Simulation summary

Crystal; Symmetry; System; Theory; Result; experiment
LiCdInSe3; Cm; -1.2% biaxial strain in the (001) plane; DFT (PBEsol); calculated smallest direct gap 1.053 eV; -
cubic Ag₃VTe₄; P4̄3m; -; r2SCAN meta-GGA; calculated smallest direct gap 0.842 eV; -
triclinic SrCuAgSiSSe₃; P1; using the SrCuAgGeSSe₃ cell parameters; HSE06 hybrid DFT; calculated smallest direct gap 1.828 eV; -
orthorhombic ordered Hf₀.₂₅Zr₀.₇₅O₂; Pmm2; -; DFT (PBEsol); calculated smallest direct gap 4.358 eV; -
monoclinic Ba₂BiNbO₆; C2/m; -; DD-RSH-CAM; calculated smallest direct gap 3.772 eV; Ba2BiNbO6 (double perovskite, R-3): smallest direct gap = 3.24 eV (film, UV-vis transmission and reflection)
HfSiO4; I41/amd; +3% biaxial strain in the (001) plane; DFT (PBEsol); calculated smallest direct gap 5.329 eV; -
rhombohedral NaGaO₂; R3̄m; -; DFT-LDA; calculated smallest direct gap 1.357 eV; -
monoclinic TiGe₃O₈; C2/m; using the SnGe₃O₈ cell parameters; DFT (PBEsol); calculated smallest direct gap 1.761 eV; -
tetragonal ordered In₀.₄Al₀.₆P; I4̄m2; 1 GPa; vdW-DF3-opt2; calculated smallest direct gap 1.394 eV; -
AlPbO3; P-31m; +1% uniaxial strain along [11-20], other dimensions held; HSE12; calculated smallest direct gap 1.727 eV; -
GaAl5N5P; R3; -; r2SCAN+D3(BJ); calculated smallest direct gap 2.775 eV; -
MgCu2O4; Pmna; -; HSE06 hybrid DFT; calculated smallest direct gap 2.452 eV; -
trigonal PbBr₂; P3m1; -; HSE06 hybrid DFT; calculated smallest direct gap 3.458 eV; PbBr2 (Pnma): band gap = 4.23 eV (from exciton spectrum)
ZrS2; P63mc; -; optB88-vdW; calculated smallest direct gap 1.524 eV; -
monoclinic Nb₂O₅; C2/m; -; HSE06 hybrid DFT; calculated smallest direct gap 4.148 eV; Nb2O5 (orthorhombic, Pbam): band gap = 3.5 eV
trigonal ordered Sn₀.₂₅Si₀.₇₅; P3m1; -; GW (G0W0@r2SCAN); calculated smallest direct gap 0.752 eV; -
HgPbZn3S3Te2; Cm; on the lattice of CdHgZn3S3Te2; optPBE-vdW; calculated smallest direct gap 0.896 eV; -
orthorhombic ordered AlP₀.₇₅As₀.₂₅; Amm2; -; SCAN0; calculated smallest direct gap 3.021 eV; -
rhombohedral BeCd₂ZnTe₄; R3m; (0001) biaxial strain, ε = +1%; HSE06 hybrid DFT; "calculated smallest direct gap 1.895 eV; energy relative to the unstrained cell 1.514 meV/atom; mean in-plane stress, positive in tension 0.789 GPa"; -
SbF3; Ama2; at 0.5 GPa; HSE06+D3; calculated smallest direct gap 6.144 eV; -
tetragonal Ba₂MgS₂Br₂; I4/mmm; (100) biaxial strain, ε = +1%; DFT (PBEsol); calculated smallest direct gap 2.722 eV; -
Al3P2As; P-4m2; -; DFT (PBEsol); calculated smallest direct gap 1.290 eV; -
orthorhombic Ga₃P₂As; Imm2; using the Al₃P₂As cell parameters; DFT (PBEsol); calculated smallest direct gap 1.174 eV; -
tetragonal AgIn₂AsSe₂; I4̄m2; -; HSE12s; calculated smallest direct gap 0.665 eV; -